* tetragonal ThOSe (No. 129): r²SCANh unit-cell edge length a 4.032 Å, unit-cell parameter c 7.061 Å; vs lab value: a = 4.018, c = 7.02 Å (single crystal, 100 K, single-crystal X-ray diffraction)
* FeB-type YPt: optB86b-vdW unit-cell edge length a 6.990 Å, lattice parameter b 4.500 Å, unit-cell parameter c 5.545 Å
* LiGaO2 (Pna21): optB86b-vdW unit-cell edge length a 5.424 Å, lattice parameter b 6.384 Å, unit-cell parameter c 5.044 Å; vs lab value: a = 5.402, b = 6.372, c = 5.007 Å (orthorhombic wurtzite-like, 300 K, Pna21 setting, on the paper's own axes)
* rutile PbO₂: GGA-PBE unit-cell edge length a 5.089 Å, unit-cell parameter c 3.445 Å; vs lab value: a = 4.958, c = 3.388 Å (diffraction)